Simulation summary

At the PBE level, Sc2AlGaAs4 (P4/mmm) shows a formation enthalpy of -0.67 eV/atom. According to PBEsol, La₂CoSnO₆ (P4/mmm) has a cell volume per atom of 12.3 Å^3/atom. According to r2SCAN, Ba₂ScNbO₆ (P4/mmm) (+3% [110] uniaxial strain) has a strain energy per atom of 9.528 meV per atom and a uniaxial stress (tension positive) of 7.382 GPa. At the PBEsol level, Zr₂Te₃ (R3̄) (+1% [0001] uniaxial strain) shows an average lateral strain of -0.336 %. According to LDA, a nanosheet of TaSnS₂Se₂ has an a-axis length of 3.528 Å, a cell length b of 6.522 Å, an average nearest-neighbor distance ⟨dNN⟩ of 2.497 Å, a thickness d from the bottommost to the topmost atom of 3.062 Å, a shortest S nearest-neighbour distance of 2.415 Å and a distance from S to its farthest first-shell neighbor of 2.698 Å. According to LDA, Sc4InN5 (R-3m) has an a-axis length of 3.173 Å, a c-axis lattice parameter of 38.51 Å, a ρ_calc of 5.411 g/cm^3, an average nearest-neighbor distance ⟨dNN⟩ of 2.226 Å, a shortest Sc nearest-neighbour distance of 2.205 Å and a distance from Sc to its farthest first-shell neighbor of 2.235 Å. At the r2SCAN level, BaSrRuTiO₆ (P4/nmm) shows a density of electronic states g(E) within roughly 0.4 eV on either side of the Fermi level of 0.157 states/eV per atom, an electron spin polarization in an energy window around EF of -60.51 % and a maximum spin magnetic moment on a single atom of 1.129 μB. According to EAM (force field), Fe₂CoNi₂ (I4mm) (remark: doubtful: it relaxed to a cell whose proportions differ from the given one's by over 8%) has an elastic stiffness coefficient c44 of 112.5 GPa and a ν_VRH of 0.366. At the PET-OMat-S (machine-learned potential) level, Fe₄P (P4̄3m) shows an elastic stiffness coefficient c11 of 17.67 GPa, an elastic stiffness coefficient c12 of 130.5 GPa and an elastic stiffness coefficient c44 of -1213 GPa. According to PBE, Na4Rh2HgSi (R3m) has a density of electronic states g(E) within roughly 0.2 eV on either side of the Fermi level of 0.414 states/eV per atom. According to HSE06@PBE, PbZnSSe (P3m1) has a computed band gap of 1.17 eV. At the PBE level, Au₅As (R32) (remark: doubtful: it includes the strain energy of another functional's geometry) shows a formation enthalpy of 0.11 eV/atom. According to PBEsol, LuScTa₂O₈ (P2) has a shortest Sc nearest-neighbour distance of 2.095 Å and a distance from Sc to its farthest first-shell neighbor of 2.185 Å. According to LDA, Sc₂BN₃ (P3̄m1) has a lowest zone-centre optic mode frequency (negative when imaginary) of -515.3 cm⁻¹. At the PBE level, CoAg₂Al₃ (P3m1) (uniaxially strained by -3% along [11̄00], zero transverse strain) shows a magnetic moment per atom of 0.09 Bohr magnetons per atom. At the rev-vdW-DF2 level, magnesium metasilicate (MgSiO₃) (R3m) shows a cell volume per atom of 11.2 Å^3/atom. Experimentally, MgSiO3 (Pbca) has a volume of 10.40 Å³/atom (diffraction). According to MACE-MPA-0 (machine-learned potential), TiPbCSn (P3m1) has a formation enthalpy of 0.72 eV/atom. At the SevenNet-l3i5 (machine-learned potential) level, WRu2Al (P4/mmm) (remark: doubtful: it relaxed to a cell whose proportions differ from the given one's by over 8%) shows a modulus of rigidity (Hill average) of 46.40 GPa, a VRH-averaged elastic modulus E of 128.8 GPa, an elastic stiffness coefficient c11 of 211.2 GPa, an elastic stiffness coefficient c12 of 183.0 GPa, an elastic stiffness coefficient c13 of 172.4 GPa and an elastic stiffness coefficient c33 of 256.6 GPa. At the r2SCAN+D3(BJ) level, B₄N₃P (P4̄3m) shows a computed band gap of 2.11 eV. According to PET-MAD-S 1.6 (machine-learned potential), AgGaSeS (I2₁2₁2₁) (-3% biaxial strain parallel to (001)) has a strain energy per atom of 7.552 meV per atom and a mean in-plane stress (negative in compression) of -1.799 GPa. At the PBEsol level, a nanosheet of ordered SnS₀.₅Se₀.₅ shows an average nearest-neighbor distance ⟨dNN⟩ of 2.625 Å, a thickness d from the bottommost to the topmost atom of 2.763 Å, an a-axis length of 4.133 Å, a cell length b of 4.229 Å and a mean distance between the Sn site and its first-shell neighbors of 2.826 Å. At the PBE level, W (Im-3m) (-4.5% biaxial strain in the (001) plane, other dimensions held) shows a density of electronic states g(E) within roughly 0.2 eV on either side of the Fermi level of 0.464 states/eV per atom, a mean Fermi velocity ⟨vF⟩ of 8.811 10⁵ m/s, a strain energy per atom of 164.6 meV per atom and a mean in-plane stress (negative in compression) of -40.55 GPa. According to r2SCAN, Ta3CB2 (Amm2) has a cell volume per atom of 12.0 Å^3/atom. According to MACE-MPA-0 (machine-learned potential), Ti₂CS MAX phase has a formation enthalpy of -1.27 eV/atom. At the r2SCAN level, InAlB₂N₄ (Pm) (+2% biaxial strain parallel to (010)) shows a distance from B to its farthest first-shell neighbor of 1.542 Å and an out-of-plane strain normal to (010) of -0.487 %. At the PBE level, WAl2 (Fm-3m) (on the lattice of TaAl2) (remark: doubtful) shows a density of electronic states g(E) within roughly 0.2 eV on either side of the Fermi level of 1.225 states/eV per atom. At the LDA level, TiTaCo6 (P4/mmm) (remark: doubtful: it includes the strain energy of another functional's geometry) shows a formation enthalpy of -0.29 eV/atom. According to PBE, HoCoPdSn₃ (Pbcm) has an a-axis length of 13.15 Å, a cell length b of 6.327 Å and a c-axis lattice parameter of 6.066 Å. According to SevenNet-0 (machine-learned potential), ordered HgS₀.₅Se₀.₅ (P3m1) has an elastic stiffness coefficient c44 of 8.57 GPa, a ν_VRH of 0.390, a polycrystalline longitudinal sound velocity of 2.814 km s⁻¹, a polycrystalline shear wave velocity of 1.194 km s⁻¹ and a Debye temperature from elastic wave velocities of 130.8 K. According to SevenNet-l3i5 (machine-learned potential), ordered Hf₀.₇₅Zr₀.₂₅O₂ (I4̄2m) has a cell volume per atom of 11.4 Å^3/atom. According to PET-OMat-S (machine-learned potential), IrCoAl₂ (P4/mmm) has a formation enthalpy of -0.78 eV/atom. According to PET-OMat-S (machine-learned potential), MnFeAlAs (P2₁) has a lowest zone-centre optic mode frequency (negative when imaginary) of 113.3 cm⁻¹.